## SbSeO (I4/mmm)
HSE06 hybrid DFT results
calculated smallest direct gap: 0.632 eV

## alpha-cristobalite silicon dioxide, +3% shear strain between [001] and [110]
r2SCAN meta-GGA results
calculated smallest direct gap: 6.302 eV
experiment: unstrained SiO2 (P42/mnm): optical gap 8.75 eV (single crystal, 290 K, optical absorption threshold)

## IrI3 (iridium triiodide) (R-3)
vdW-DF-cx results
calculated smallest direct gap: 1.222 eV

## SrBr2 (R-3m)
HSE06 hybrid DFT results
calculated smallest direct gap: 5.475 eV